KMgBi, (100) film, about 7 Å thick (on the ordered crystal's own axes), with In for the outermost K
functional: HSE06
IP: 4.72 eV

(111) antifluorite magnesium germanide surface in Fm-3m, film 11.0 angstroms in thickness
functional: HSE06@PBE
IP: 3.51 eV

(11-20) ferroelectric lithium niobate surface, film 10.3 angstroms in thickness
functional: HSE06
IP: 8.00 eV

epsilon-indium monoselenide, two-dimensional (2D) nanosheet, 3 layers thick
functional: r2SCAN
IP: 5.75 eV

Cs2ZrI6 in Fm-3m, (111) surface, 6.7 Å film
functional: PBEsol
IP: 5.71 eV

2H-SnS2 in P-3m1, sheet, 3 layers
functional: optB86b-vdW
IP: 6.80 eV
expt.: SnS2 (P-3m1): ionisation energy = 6.44 eV (single crystal, 300 K, slight surface contamination, possible band bending, XPS)

(110) cubic H4NBr surface in P-43m, film 8.4 angstroms in thickness
functional: PBE+D3
IP: 5.43 eV

(010) orthorhombic sodium aluminate surface in Pna21, film 3.5 angstroms in thickness
functional: AM05
IP: 5.24 eV

wurtzite CdS in P63mc, (10-10) surface, 10.7 Å film
functional: PBEsol
IP: 5.93 eV
expt.: CdS (P63mc): ionisation energy = 7.26 eV (photoemission)

tetragonal strontium titanium tin oxide (Sr2TiSnO6) in I4/m, (100) surface plane, film 8.4 angstroms in thickness
functional: HSEsol
IP: 7.34 eV

(110) gamma-copper iodide surface in F-43m, film 14.8 angstroms in thickness
functional: r2SCAN
IP: 4.81 eV
expt.: CuI (F-43m): ionisation energy = 5.2 eV

(110) tetragonal HZO surface in I41/a, film 3.6 angstroms in thickness
functional: RPBE
IP: 5.85 eV

(10-10) 4H-silicon carbide surface, 5.4 Å thick hydrogen-passivated film
functional: revPBE+D3(BJ)
IP: 5.03 eV

TlYS2 in R-3m, (11-20) surface, 5.9 Å film
functional: LDA
IP: 4.52 eV

Mg3STe2 in P3m1, (11-20) surface, 8.7 Å film
functional: r2SCAN
IP: 6.09 eV

(10-10) R8 germanium surface, 9.3 Å thick hydrogen-passivated film
functional: RPBE
IP: 4.31 eV

titanium dioxide(B) in C2/m, (100) surface plane, film 11.8 angstroms in thickness
functional: vdW-DF-cx
IP: 7.47 eV
expt.: TiO2 (anatase, I41/amd): ionisation energy = 7.3 eV (valence band maximum relative to vacuum)

monoclinic Pb4SSe2Te in Cm, two-dimensional (2D) nanosheet, number of layers: 1
functional: LDA
remark: doubtful
IP: 4.71 eV

(10-10) trigonal Al6As5P surface in P31m, film 18.1 angstroms in thickness
functional: HSE06
IP: 5.83 eV

tetragonal cadmium mercury selenide (Cd3Hg2Se5) in I-4m2, (100) surface plane, film 6.5 angstroms in thickness
functional: LDA
IP: 5.69 eV

In2Sb2SeTe5 in Cm, (010) surface, 8.5 Å film
functional: PBE
IP: 5.19 eV

rhombohedral indium aluminum arsenide (In3Al2As5) in R3m, (11-20) surface plane, film 6.3 angstroms in thickness
functional: PBEsol
IP: 5.11 eV

(11-20) trigonal intermetallic GaAlBi2 surface in P3m1, film 11.2 angstroms in thickness
functional: PBE+D3
IP: 4.35 eV

SrZn2Sb2 in P-3m1, (11-20) surface, 4.5 Å film
functional: AM05
IP: 4.06 eV

(11-20) rhombohedral Al2PSb surface in R3m, film 12.4 angstroms in thickness
functional: PBE
IP: 4.88 eV

Li2TaSbO6 in R-3, (11-20) surface, 7.8 Å film
functional: PBE
IP: 7.15 eV

yttrium scandium aluminum oxide (Y2ScAlO6), (11-20)-cut slab, ≈8 Å thick, O → Se substitution at the outermost O sites
functional: WC
IP: 6.74 eV

Hf2Se3S, two-dimensional (2D) nanosheet
functional: TPSS
IP: 5.79 eV

orthorhombic tungsten molybdenum selenide (WMoSe4) in Pmmn, two-dimensional (2D) nanosheet, 2 layers thick
functional: LDA
IP: 5.26 eV

(11-20) rhombohedral InBP2 surface in R3m, film 7.3 angstroms in thickness
functional: r2SCAN+rVV10
IP: 5.20 eV

monoclinic TlGeF3 in P21/m, two-dimensional (2D) nanosheet, 2 layers thick
functional: HSE06@PBE
IP: 6.62 eV

hexagonal lithium silver phosphide (Li2AgP) in P63/mmc, (0001) surface plane, film 7.7 angstroms in thickness
functional: PBE
IP: 2.08 eV